Calculated properties

compound & symmetry & measured & method & cell volume per atom [Å3/atom] \\
\hline
MgLuYAl & F$\bar{4}$3m, no. 216 & - & PET-OMat-S (machine-learned potential) & 24.1 \\
In6AlGaN8 & Cm & - & LDA & 14.0 \\
δ′-NbN & P63/mmc & volume = 10.55 Å³/atom (diffraction) & PBE & 10.7 \\
Cu2AlGaSe4 & I-4 & - & r2SCAN & 21.7 \\
In3NPAs & Cm & - & r2SCAN & 22.6 \\
CrPSe$_4$ & C2/m, no. 12 & - & LDA & 21.9 \\
BaAgBi & P6$_3$/mmc, no. 194 & volume = 32.17 Å³/atom (293 K, diffraction) & r2SCAN+D3(BJ) & 32.7 \\
SnSiO$_4$ & Pmn2$_1$, no. 31 & - & rigid-ion Morse (force field) & 10.1 \\